According to DFT (PBEsol), tetragonal Zn3P2 has a calculated electronic band gap of 0.24 eV. Experimentally, it has a band gap of 1.51 eV (300 K).

According to LAK, bixbyite In2O3 [Ia-3, cubic] has a length of lattice vector a of 10.249 angstrom. In experiments on In2O3 (Ia-3), a = 10.11 Å (cubic).

According to B3LYP, Sr(OH)2 [Pnma, orthorhombic] has a heat of formation of -1.96 eV/atom. In experiments on it, the formation enthalpy is -959 kJ/mol, or -1.988 eV/atom (298 K).

According to PBE0, YCd4O(BO3)3 [Cm] has a volume of 11.9 Å^3/atom. In the lab, it shows a volume of 11.94 Å³/atom (293 K, diffraction).